DFT results

InGaN2 (P3m1), -1% biaxial strain in the (0001) plane by PBEsol on HSE06 bands+SOC -> electron mobility (directional average, 300 K) 1659 cm2/V·s, average electron mobility in the strained plane at 300 K 1525 cm2/V·s, electron mobility μe normal to the strain plane at 300 K 1927 cm2/V·s, hole mobility μh at 300 K (averaged over directions) 48.22 cm2/V·s, μh (strain-plane average, 300 K) 55.87 cm2/V·s, mobility of holes along the normal to the strained plane at T = 300 K 32.90 cm2/V·s
BPSe4 (I-4) by PBEsol on HSE06 bands+SOC -> electron mobility (directional average, 300 K) 65.83 cm2/V·s, in-plane (basal) electron mobility at 300 K 61.65 cm2/V·s, μn (∥ c, T = 300 K) 74.19 cm2/V·s, hole mobility μh at 300 K (averaged over directions) 270.6 cm2/V·s, basal-plane μp at 300 K 241.7 cm2/V·s, hole mobility along the c axis at 300 K 328.2 cm2/V·s
BP (P-6m2) by PBEsol on HSE06 bands+SOC -> electron mobility (directional average, 300 K) 908.0 cm2/V·s, in-plane (basal) electron mobility at 300 K 1273 cm2/V·s, μn (∥ c, T = 300 K) 178.1 cm2/V·s, hole mobility μh at 300 K (averaged over directions) 426.5 cm2/V·s, basal-plane μp at 300 K 601.2 cm2/V·s, hole mobility along the c axis at 300 K 77.02 cm2/V·s; vs experimental value: BP (F-43m): hole mobility 500 cm²/(V s) (300 K, drift mobility, purest material); BP (adamantine, F-43m): hole mobility 500 cm²/(V s) (300 K, Hall mobility); BP (zincblende, F-43m): electron mobility 120 cm²/(V s), electron mobility 120 cm²/(V s) (300 K, drift mobility), electron mobility 40 cm²/(V s) (300 K, approximate), hole mobility 500 cm²/(V s) (300 K, heavy holes)
ordered In0.5Al0.5P (P-4m2) by PBEsol on HSE06 bands+SOC -> electron mobility (directional average, 300 K) 305.4 cm2/V·s, in-plane (basal) electron mobility at 300 K 244.8 cm2/V·s, μn (∥ c, T = 300 K) 426.5 cm2/V·s, μe along the stress axis at 300 K 244.8 cm2/V·s, average electron mobility perpendicular to the stress at 300 K 335.6 cm2/V·s, hole mobility μh at 300 K (averaged over directions) 183.2 cm2/V·s; vs experimental value: In0.5Al0.5P (alloy, F-43m): electron mobility 400 cm²/(V s) (1e+17 carriers per cm³, 300 K, n-type, Se-doped)
NaYSe2 (R-3m), -2.4% (0001) biaxial strain by PBEsol on HSE06 bands+SOC -> electron mobility (directional average, 300 K) 43.05 cm2/V·s, average electron mobility in the strained plane at 300 K 47.58 cm2/V·s, electron mobility μe normal to the strain plane at 300 K 33.98 cm2/V·s, hole mobility μh at 300 K (averaged over directions) 39.63 cm2/V·s, μh (strain-plane average, 300 K) 53.87 cm2/V·s, mobility of holes along the normal to the strained plane at T = 300 K 11.16 cm2/V·s
B3 BeSe by PBEsol on HSE06 bands+SOC -> electron mobility (directional average, 300 K) 563.1 cm2/V·s, average electron mobility in the strained plane at 300 K 563.1 cm2/V·s, electron mobility μe normal to the strain plane at 300 K 563.1 cm2/V·s, hole mobility μh at 300 K (averaged over directions) 279.9 cm2/V·s, μh (strain-plane average, 300 K) 279.9 cm2/V·s, mobility of holes along the normal to the strained plane at T = 300 K 279.9 cm2/V·s
rhombohedral Al4C3 by PBEsol on HSE06 bands+SOC -> electron mobility (directional average, 300 K) 247.7 cm2/V·s, in-plane (basal) electron mobility at 300 K 309.1 cm2/V·s, μn (∥ c, T = 300 K) 124.8 cm2/V·s, hole mobility μh at 300 K (averaged over directions) 22.48 cm2/V·s, basal-plane μp at 300 K 28.32 cm2/V·s
GaSb, -1.2% (001) biaxial strain by PBEsol on HSE06 bands+SOC -> electron mobility (directional average, 300 K) 15480 cm2/V·s, average electron mobility in the strained plane at 300 K 15930 cm2/V·s, electron mobility μe normal to the strain plane at 300 K 14570 cm2/V·s, hole mobility μh at 300 K (averaged over directions) 2025 cm2/V·s, μh (strain-plane average, 300 K) 2357 cm2/V·s, mobility of holes along the normal to the strained plane at T = 300 K 1360 cm2/V·s; vs experimental value: unstrained GaSb (F-43m): electron mobility 0.5 m²/(V s) (300 K, pure); unstrained GaSb (cubic, F-43m): hole mobility 1400 cm²/(V s) (300 K)
Mg2Si (Fm-3m) by PBEsol on HSE06 bands+SOC -> electron mobility (directional average, 300 K) 527.5 cm2/V·s, average electron mobility in the strained plane at 300 K 527.5 cm2/V·s, electron mobility μe normal to the strain plane at 300 K 527.5 cm2/V·s, hole mobility μh at 300 K (averaged over directions) 157.6 cm2/V·s, μh (strain-plane average, 300 K) 157.6 cm2/V·s, mobility of holes along the normal to the strained plane at T = 300 K 157.6 cm2/V·s; vs experimental value: electron mobility 400 cm²/(V s) (antifluorite), hole mobility 70 cm²/(V s) (antifluorite, 298 K)
ZnSiN2 (R-3m), uniaxially strained by -1.5% along [1-100] by PBEsol on HSE06 bands+SOC -> electron mobility (directional average, 300 K) 137.9 cm2/V·s, μe along the stress axis at 300 K 119.7 cm2/V·s, average electron mobility perpendicular to the stress at 300 K 147.0 cm2/V·s
antifluorite Li2Te by PBEsol on HSE06 bands+SOC -> electron mobility (directional average, 300 K) 124.5 cm2/V·s, hole mobility μh at 300 K (averaged over directions) 49.20 cm2/V·s
AlBAs2 (R3m), -1.5% biaxial strain in the (0001) plane by PBEsol on HSE06 bands+SOC -> electron mobility (directional average, 300 K) 374.3 cm2/V·s, average electron mobility in the strained plane at 300 K 313.1 cm2/V·s, electron mobility μe normal to the strain plane at 300 K 496.7 cm2/V·s, hole mobility μh at 300 K (averaged over directions) 689.0 cm2/V·s, μh (strain-plane average, 300 K) 939.1 cm2/V·s, mobility of holes along the normal to the strained plane at T = 300 K 188.9 cm2/V·s
AlBN2 (R3m), -1% (11-20) biaxial strain by PBEsol on HSE06 bands+SOC -> electron mobility (directional average, 300 K) 261.6 cm2/V·s, average electron mobility in the strained plane at 300 K 272.8 cm2/V·s, electron mobility μe normal to the strain plane at 300 K 239.2 cm2/V·s, hole mobility μh at 300 K (averaged over directions) 38.29 cm2/V·s, μh (strain-plane average, 300 K) 40.21 cm2/V·s, mobility of holes along the normal to the strained plane at T = 300 K 34.45 cm2/V·s
ordered Sc0.5Ga0.5N (R-3m), -1% (0001) biaxial strain by PBEsol on HSE06 bands+SOC -> electron mobility (directional average, 300 K) 296.0 cm2/V·s, average electron mobility in the strained plane at 300 K 285.9 cm2/V·s, electron mobility μe normal to the strain plane at 300 K 316.4 cm2/V·s, hole mobility μh at 300 K (averaged over directions) 124.7 cm2/V·s, μh (strain-plane average, 300 K) 65.09 cm2/V·s, mobility of holes along the normal to the strained plane at T = 300 K 243.8 cm2/V·s
cubic AlP by PBEsol on HSE06 bands+SOC -> electron mobility (directional average, 300 K) 523.0 cm2/V·s, average electron mobility in the strained plane at 300 K 523.0 cm2/V·s, electron mobility μe normal to the strain plane at 300 K 523.0 cm2/V·s, hole mobility μh at 300 K (averaged over directions) 96.25 cm2/V·s, μh (strain-plane average, 300 K) 96.25 cm2/V·s, mobility of holes along the normal to the strained plane at T = 300 K 96.25 cm2/V·s; vs experimental value: electron mobility 80 cm²/(V s) (zincblende, 300 K, intrinsic)
cubic BN, uniaxially strained by +1.2% along [001] by PBEsol on HSE06 bands+SOC -> electron mobility (directional average, 300 K) 1103 cm2/V·s, average electron mobility perpendicular to the stress at 300 K 961.0 cm2/V·s, hole mobility μh at 300 K (averaged over directions) 417.3 cm2/V·s, μp (∥ stress, 300 K) 449.9 cm2/V·s, mean transverse hole mobility μh (⊥ loading axis, T = 300 K) 401.0 cm2/V·s; vs experimental value: BN (cubic, F-43m): hole mobility 500 cm²/(V s) (300 K, p-type, acceptor concentration 5e18 cm-3); unstrained BN (F-43m): electron mobility 825 cm²/(V s) (295 K, Hall mobility, Hall effect)